Crystal, Space group, System, experiment, Theory, ΔHf [eV per atom]
NbVSi, P-62m, -, -, r2SCAN, -0.66
NaEuOs4P4, Cmmm, -, -, r2SCAN, -0.60
CsHg2I4Br, I222, spin polarisation off, -, r2SCAN, -0.72
cubic CsLiMoO4, -, -, -, r2SCAN, -2.32
Li3Zn2B2O5(BO3), Amm2, -, -, r2SCAN, -2.27
CuCoBr4, P-42c, -, -, r2SCAN+rVV10, -0.45
Cu2ZnSi, I4/mmm, spin polarisation off, -, r2SCAN, 0.06
CrCl2, Immm, -, "CrCl2 (orthorhombic, Pnnm): formation enthalpy = -395.4 kJ/mol, or -1.366 eV/atom (298 K)", r2SCAN+U+rVV10, -1.26
WF3, P6_3/mcm, spin polarisation off, -, r2SCAN+rVV10, -1.72
Sr2Fe3O6Cl, Fmm2, -, -, r2SCAN, -2.23
CsRbPa2S6, P21/m, -, -, r2SCAN+rVV10, -1.78
Mo3Ru2B2C2, R3m, -, -, r2SCAN, -0.12
YMgCu4, F-43m, -, -, r2SCAN, -0.22
Y2FeTe4, R-3m, -, -, r2SCAN, -1.07
Pb7Cu2O8Br2, Cm, -, -, r2SCAN+rVV10, -1.10
RbFeBr4, I4_1/a, -, -, r2SCAN+rVV10, -1.16
CaMn2Bi2, P-3m1, -, -, r2SCAN+rVV10, -0.41
MoN, R3m, -, MoN (phase not stated): formation enthalpy = -17 kcal/mol, r2SCAN, -0.43
ScZrAs2, P4/mmm, -, -, r2SCAN, -1.45
paramelaconite (Cu4O3), -, -, -, r2SCAN+rVV10, -0.66
B20 MnSi, -, spin polarisation off, MnSi (P213): formation enthalpy = -0.314 eV/atom (298 K), r2SCAN, -0.21
Cs2SnTe3, Cmcm, -, -, PBE, -0.69
Ca3LaSbTe3, P4/nmm, -, -, r2SCAN, -1.81
NaBC3, Cmmm, -, -, r2SCAN, -0.11
RbCoO2, Pca2_1, -, -, PBE+U, -1.35
KTcF6, R-3, -, -, r2SCAN+rVV10, -2.63
RbCu(SO4)2, P321, -, -, r2SCAN, -1.38
Ba(IO3)2, R3, -, Ba(IO3)2 (C2/c): formation enthalpy = -1027 kJ/mol (compiled standard thermochemical table), PBE, -0.98
Na4PdAuH4, P4/mmm, -, -, r2SCAN, -0.28
Zn2Al2TaN5, Cmc2_1, -, -, r2SCAN, -1.04
TiOBr, Pmmn, -, -, PBE, -2.14
Ba3Al2Si2, Immm, -, -, PBE, -0.38